C3H6Cl6Si3 (space group No. 2), at a pressure of 0.5 GPa by rVV10 (remark: doubtful) => mean electron mass 3.37 m_e
Ti4ZrFe5 (space group No. 123), lattice fixed to that of Hf4ZrFe5 by r²SCAN (remark: doubtful) => net moment 0.45 μB/atom
Cu3AsS4 (space group No. 25) by HSE06 => calculated band gap 0.00 eV; vs measured: Cu3AsS4 (enargite, Pmn21): band gap = 1.28 eV
Rb2CuVCl6 (space group No. 164) by HSE06 => largest spin moment on one atom 1.906 μB
TiCo8 (space group I4/mmm) by MEAM (force field) (remark: without LO-TO splitting) => top optical phonon 291 cm-1
Ru2Co5Ni (space group No. 139) by HSE06 (remark: doubtful: the cell isn't fully relaxed) => net moment 1.88 μB/atom
C14H20AuF12N2O2 (space group No. 13) by r2SCAN+D3(BJ) (remark: doubtful: the cells may be in different spin or electronic states, so their differences needn't come from the stated change) => calculated band gap 0.00 eV
MnPbTeO6 (space group No. 149) by PET-OMat-S (machine-learned potential) (remark: not the ground state; without LO-TO splitting) => top optical phonon 640 cm-1
L12 TiAl3 (space group Pm-3m), -1% uniaxial strain along [110] by revTPSS => volume 15.3 Å³/atom
AcMnTeO6 (space group P312) by r²SCAN => net moment 0.44 μB/atom
SbGaCl6 (space group C2) by r²SCAN (remark: doubtful: it includes the strain energy of another functional's geometry) => energy of formation -1.10 eV/atom
ZrSn3S5Te3 (space group P3m1) by LAK => density of states within about 0.4 eV of the Fermi level 0.199 states/eV per atom
V2WRu3Si3 (space group No. 38) by PET-OMat-S (machine-learned potential) => shear modulus (Hill average) 81.81 GPa, Young's modulus (Hill average) 218.0 GPa, Poisson's ratio (Hill average) 0.333, longitudinal speed of sound in a polycrystal 6.034 km/s, transverse speed of sound in a polycrystal 3.022 km/s, elastic Debye temperature 420.1 K
Nb17O47 (space group No. 10) by MACE-MPA-0 (machine-learned potential) => lowest optical phonon at the zone centre (negative if imaginary) -188.6 cm⁻¹
TiO2-II (space group Pbcn) by Buckingham (force field) => volume 10.0 Å³/atom; vs measured: TiO2 (P42/mnm): volume = 10.41 Å³/atom (diffraction)
Sn2LaPt (space group Cmcm) by PET-MAD-S 1.6 (machine-learned potential) => bulk modulus 69 GPa
CoCd2 (space group No. 70) by r²SCAN => density of states within about 0.4 eV of the Fermi level 0.470 states/eV per atom, spin polarisation near the Fermi level -33.73 %, largest spin moment on one atom 1.676 μB
W5Al2C3 (space group No. 166), ε_biax = -4.5% in the (11-20) plane by PET-MAD-S 1.6 (machine-learned potential) => energy relative to the unstrained cell 74.81 meV/atom, mean in-plane stress, positive in tension -21.03 GPa
HfSn4S4Se6 (space group No. 156), (0001) in-plane biaxial strain of +2%, no out-of-plane cell relaxation by rev-vdW-DF2 => median energy of the optical transitions 3.641 eV, energy relative to the unstrained cell 8.006 meV/atom, mean in-plane stress, positive in tension 2.551 GPa
Nb2RuIrO8 (space group No. 44), ε_biax = +1% in the (001) plane by LDA => net moment 0.04 μB/atom
KLaTi2O6 (space group P4/mmm) by GGA-PBEsol => shear modulus (Hill average) 107.1 GPa, Young's modulus (Hill average) 270.5 GPa, elastic constant C11 335.2 GPa, elastic constant C12 97.21 GPa, elastic constant C13 124.0 GPa
Nb2CSe2 (space group No. 166) by r2SCAN+D3(BJ) (remark: doubtful: the average over energy may be far from the value at the Fermi level itself, and can even change the other way) => density of states within about 0.2 eV of the Fermi level 0.217 states/eV per atom
MnAl2TiO6 (space group No. 146), ε_biax = -1% in the (0001) plane by SevenNet-l3i5 (machine-learned potential) (remark: not the ground state) => volume 9.7 Å³/atom
In6AlSb7 (space group No. 160) by SevenNet-0 (machine-learned potential) => lowest optical phonon at the zone centre (negative if imaginary) 17.86 cm⁻¹
Tl6OSe2 (space group P-3m1) by MACE-MPA-0 (machine-learned potential) => elastic constant C11 33.52 GPa, elastic constant C12 17.01 GPa, elastic constant C13 5.44 GPa, elastic constant C33 10.61 GPa, elastic constant C44 0.29 GPa
TaRh (space group No. 62) by PET-MAD-S 1.6 (machine-learned potential) => lowest optical phonon at the zone centre (negative if imaginary) -30.37 cm⁻¹
HfTi2Te6 (space group No. 162), ε_biax = +1.2% in the (0001) plane by r2SCAN+D3(BJ) => energy relative to the unstrained cell 2.377 meV/atom, mean in-plane stress, positive in tension 1.184 GPa
KTlCdSnS4 (space group No. 23) by GGA-PBEsol => volume 24.7 Å³/atom
Na5AuCl4 (space group No. 12) by revTPSS (remark: doubtful) => mean electron mass 0.55 m_e
NiGe2 (space group No. 64), shear strain of +1.5% between the [100] and [010] directions by SevenNet-0 (machine-learned potential) => energy relative to the unstrained cell 0.136 meV/atom, shear stress 0.193 GPa
Al6S2OSe6 (space group No. 44) by GGA-PBEsol => hole mass (harmonic mean over directions) 1.567 m_e
Ag2CaSnO4 (space group No. 10) by r2SCAN+D3(BJ) (remark: doubtful: it includes the strain energy of another functional's geometry) => energy of formation -1.57 eV/atom